Simulation summary

formula	space group	method	V/N [Å³ per atom]	lab value
CdAg	Pm-3m	PBE+D3	19.4	volume 18.46 Å³/atom (diffraction)
AuAg	P-6m2, #187	LDA	16.4	-
CuAu-type NaBi	-	PBE+D3	27.7	-
Ga<sub>2</sub>Al<sub>2</sub>As<sub>3</sub>Sb	Pm, #6	MACE-MPA-0 (machine-learned potential)	24.8	-